{"compound": "FeNbGe2", "space_group": "Pmmn", "system": "spins up-up-down-down", "method": "rev-vdW-DF2", "calculated band gap [eV]": 0.00}
{"compound": "Ag₃CuRu₂", "space_group": "#38", "system": "(001) in-plane biaxial strain of +0.75%", "method": "DFT-r2SCAN", "calculated band gap [eV]": 0.00}
{"compound": "CdNi₅", "space_group": "#189", "method": "WC", "calculated band gap [eV]": 0.00}
{"compound": "sodium hydroselenide", "space_group": "#40", "method": "HSE06+D3(BJ)", "calculated band gap [eV]": 3.36}
{"compound": "Pt3Mg", "space_group": "I4/mmm", "method": "DFT-PBEsol", "calculated band gap [eV]": 0.00}
{"compound": "CdO", "space_group": "P63mc", "method": "TM", "calculated band gap [eV]": 0.00, "experimental value": "CdO (Fm-3m): optical gap = 2.5 eV"}
{"compound": "LiCaBN₂", "space_group": "#119", "method": "DFT-HSE06", "calculated band gap [eV]": 3.52}
{"compound": "manganese disulphide", "space_group": "#164", "method": "r2SCAN+rVV10", "remark": "doubtful: so small a gap may close between the k-points", "calculated band gap [eV]": 0.09, "experimental value": "MnS2 (Pa-3): band gap = 2.0 eV (approximate value quoted from Zhou et al.)"}